1. Hg3SnCd2Te6 (space group #8): PET-OMAD-S (machine-learned potential) average volume per atom 27.6 Å3/atom
2. GeSi13 (space group #8): PET-OMat-S (machine-learned potential) average volume per atom 20.6 Å3/atom
3. Ga4BaO7 (space group #31), -1% (001) biaxial strain: DFT (PBEsol) average volume per atom 14.0 Å3/atom
4. Zr3Ir4Ge4 (space group Immm): DFT (r2SCAN) average volume per atom 16.7 Å3/atom
5. AcCsSe2 (space group #194): r2SCAN+rVV10 average volume per atom 38.2 Å3/atom
6. Y2S3 (space group #70): DFT (r2SCAN) average volume per atom 26.0 Å3/atom; vs lab value: Y2S3 (P21/m): volume = 23.57 Å³/atom (293 K, diffraction)
7. Ru4LaCaGe4 (space group #123): HSEsol average volume per atom 17.9 Å3/atom
8. GaNaCl3Br (space group #8), -2.4% [010] uniaxial strain: DFT (r2SCAN) average volume per atom 29.3 Å3/atom
9. Cu2Ni2Co (space group #44): DFT (r2SCAN) average volume per atom 10.9 Å3/atom
10. Ni2Pt2CoFe (space group #187), pressurized to 2 GPa: SevenNet-l3i5 (machine-learned potential) average volume per atom 12.6 Å3/atom
11. BiPO4 (space group #141): DFT (r2SCAN) average volume per atom 13.1 Å3/atom; vs lab value: BiPO4 (P21/m): volume = 13.44 Å³/atom (diffraction)
12. Fe6PtCo (space group #187): EAM (force field) (remark: not the ground state) average volume per atom 11.6 Å3/atom
13. Pd5Pt2 (space group #12), -1% (001) biaxial strain: DFT (PBEsol) average volume per atom 14.5 Å3/atom
14. NiPd9Sb2 (space group #123): DFT (PBEsol) average volume per atom 15.1 Å3/atom
15. SnPbSi4CGe5 (space group R3), +2.4% biaxial strain in the (0001) plane: DFT (PBEsol) average volume per atom 22.0 Å3/atom
16. CdZnZr4O (space group #2): DFT (r2SCAN) average volume per atom 18.5 Å3/atom